DFT results

With r²SCAN, we obtain for Ti6PtSn (space group Pm-3, no. 200) a G-modulus of 69.0 GPa, an elastic modulus of 178 GPa, a ν of 0.29, a density ρ of 7.44 g cm⁻³, a bulk modulus of elasticity of 142 GPa and an A^U of 0.11.
With r²SCAN, we obtain for Mg3Ni4Ga2 (space group C2/m, no. 12) a plasma frequency of 4.97 eV, an rms Fermi velocity ⟨v_F²⟩^(1/2) of 5.48 ×10⁵ m/s, a product of electrical resistivity ρ and carrier mean free path λ of 11.8 ×10⁻¹⁶ Ω m², a min. plasma freq. of 3.71 eV, a largest principal plasma frequency of 6.42 eV and a best-axis ρλ of 7.68 ×10⁻¹⁶ Ω m².
As measured, CaSi2B2O8 (Pnma) has a mean speed of sound of 5.307 km/s (measured elastic constants) and a Debye temperature of 723 K (single crystal, from elastic constants, mean sound speed from measured single-crystal elastic constants). Calculations on danburite (CaSi2B2O8) with r²SCAN yield a bulk/shear modulus ratio of 1.61, a speed of longitudinal sound waves of 8.23 km/s, a vt of 4.80 km/s, a Debye-averaged speed of sound of 5.32 km/s, a Debye temp. of 724 K and a κL,min of 2.1 W/mK.
With HSE, we obtain for Ba2SnSbAs (space group P21/m, no. 11) a calculated bandgap energy of 0.30 eV.
Calculations on C16H28N2NiO10S4 (space group P-1) with r2SCAN+rVV10 shifted to the HSE06 gap yield a calculated optical absorption onset relative to Eg of 0.06 eV, an energy at which direct absorption first reaches 10 per micrometre of 2.50 eV, a direct absorption coefficient at 589 nm of 0.00 per μm and a limiting efficiency of a 0.5-micrometre-thick solar cell based on the direct absorption spectrum of 14.1 %.
With r2SCAN+U, we obtain for NiTeF6 (space group R-3, no. 148) a total magnetic moment per atom of 0.00 μB/atom.
Calculations on Sc3TiNi8 (space group R3m, no. 160) with r²SCAN yield an average partial charge on scandium by Bader partitioning of 1.50 e, an average partial charge on titanium by Bader partitioning of 1.32 e and an average partial charge on nickel by Bader partitioning of -0.73 e.
Calculations on SrMg2PtGa (space group I4mm, no. 107) with r²SCAN yield an electronic DOS at the Fermi energy of 0.50 per eV per atom.
Calculations on BaAgAu2Si (space group P4/mmm) with r²SCAN yield a per-atom electron population of the occupied Si(3p) states of 3.5 and a centroid of the occupied Si 3p PDOS (EF = 0) of -3.93 eV.
Calculations on VCr14Fe (space group Cmmm) with r²SCAN yield a μ_0M_s of 0.059 T and a spin polarization at the Fermi level of 53 %.
Calculations on Tl4VSe4 (space group I-42m, no. 121) with r2SCAN+rVV10 yield a distance between the nearest vanadium and selenium atoms of 2.36 Å and a distance between the nearest thallium and selenium atoms of 2.95 Å.
With r2SCAN+U, we obtain for Cu2Mn3V(PO4)6 (space group P1, no. 1) a V local moment of 0.80 μB.